vdW-DF3-opt1 predicts that Zn4AsPN6 [Cm] has a heat of formation of -0.30 eV/atom.

AM05 gives Au2AgGa2 [P-3m1] a heat of formation of -0.12 eV/atom.

MS0 predicts that Ag₂CaSnTe₄ [No. 121] (remark: doubtful: it includes the strain energy of another functional's geometry) has a heat of formation of -0.49 eV/atom.

optB88-vdW gives Ga₂Mg₆Pt [No. 189] (remark: doubtful: it includes the strain energy of another functional's geometry) a heat of formation of -0.38 eV/atom.

r2SCAN predicts that Cu₃Ir₄Sn₂ [No. 164] has a heat of formation of 0.05 eV/atom.

HSE06 predicts that Cd4ZnGa [P4/mmm] has a heat of formation of 0.04 eV/atom.

PBEsol predicts that ordered InP₀.₁₂₅As₀.₈₇₅ [No. 160] has a heat of formation of -0.19 eV/atom.

r2SCAN gives As₂SiSr [No. 122] a heat of formation of -0.75 eV/atom.

vdW-DF3-opt1 predicts that CaSn2Pb2S5 [Imm2] (remark: doubtful: it includes the strain energy of another functional's geometry) has a heat of formation of -0.96 eV/atom.

AM05 predicts that Pb₇S₂Se₃Te₂ [No. 160] (remark: doubtful: it includes the strain energy of another functional's geometry) has a heat of formation of -0.32 eV/atom.

r2SCAN predicts that Ta2Pb [I4/mmm] has a heat of formation of 0.29 eV/atom.

MS-PBEl gives MgSb2O6 [P-31m] a heat of formation of -1.68 eV/atom. Experimentally, MgSb2O6 (P42/mnm) has a formation enthalpy of -1733 kJ/mol, or -1.996 eV per atom (at 298 K, from the Gibbs energy and entropy).

PET-OMat-S (machine-learned potential) gives YInSe2 [R3m] a heat of formation of -1.31 eV/atom.

SevenNet-0 (machine-learned potential) gives SrZn2F6 [P-31m] a heat of formation of -2.84 eV/atom.

LDA predicts that GaGeLaZn₂ [No. 44] has a heat of formation of -0.49 eV/atom.

PBEsol gives IrMoSr [No. 129] a heat of formation of 0.01 eV/atom.

rVV10 gives ordered SbSeBr₀.₇₅Cl₀.₂₅ [No. 8] a heat of formation of -0.58 eV/atom.

rMS-RPBEl gives ordered Mg₀.₅Cd₀.₅Se₀.₅S₀.₅ [No. 1] a heat of formation of -0.90 eV/atom.

HSE06 predicts that AgKSe₄TaTl [No. 23] has a heat of formation of -0.80 eV/atom.

OFR2 predicts that Ge₃OsY [No. 107] has a heat of formation of -0.43 eV/atom.

PET-OMAD-S (machine-learned potential) gives Si₁₁Sn₃ [No. 160] a heat of formation of 0.11 eV/atom.

LDA predicts that LaNbO₆SrZn [No. 1] (remark: doubtful: it includes the strain energy of another functional's geometry) has a heat of formation of -3.08 eV/atom.

HSE06 predicts that HgS₅Sn₄ [No. 166] has a heat of formation of -0.29 eV/atom.

r2SCAN predicts that AgBaMg [No. 129] has a heat of formation of -0.19 eV/atom.

r2SCAN gives Mg₃Sr [No. 225] a heat of formation of -0.02 eV/atom.

LDA gives Mg2PbSnSe4 [Pmm2] a heat of formation of -0.83 eV/atom.

r2SCAN gives ScAuO2 [R-3m] a heat of formation of -2.46 eV/atom.

r2SCAN gives HfMo₂P₄Ta [No. 25] a heat of formation of -0.91 eV/atom.

RPA@r2SCAN predicts that L12 Ag₃Mg [No. 221] has a heat of formation of -0.13 eV/atom.

HSE06 predicts that Co6Zn3Sn2Pb [Immm] (remark: doubtful) has a heat of formation of 0.07 eV/atom.

vdW-DF-cx predicts that MgNaAgSnS4 [I-4] has a heat of formation of -0.88 eV/atom.

r2SCAN predicts that AsO₂Sc₂ [No. 139] has a heat of formation of -2.82 eV/atom.